Simulation summary

- TiNb4VN6 in Pmm2, at 12 GPa: GGA-PBEsol volume 9.7 Å³ per atom
- InAlSb2 in R3m, at 2 GPa: GGA-PBE volume 31.8 Å³ per atom
- WMoN2 in P-6m2: PET-MAD-S 1.6 (machine-learned potential) volume 10.1 Å³ per atom
- BaMg2Bi2 in P-3m1, +3% biaxial strain in the (0001) plane: r2SCAN+rVV10 volume 35.3 Å³ per atom [experiment: unstrained BaMg2Bi2 (P-3m1): volume = 33.63 Å³/atom (diffraction)]
- SnSiSe4 in C2, under biaxial strain of -1.5% in the (010) plane: GGA-PBEsol volume 30.0 Å³ per atom
- PZT 50/50 in P4/mmm, 2.5 GPa: MACE-MPA-0 (machine-learned potential) volume 13.6 Å³ per atom
- HfSnO4 in P-4m2: SevenNet-l3i5 (machine-learned potential) volume 11.7 Å³ per atom
- WMoS4 in P-6m2, +1.5% biaxial strain in the (0001) plane: PET-OMat-S+D3(BJ) (machine-learned potential) volume 18.0 Å³ per atom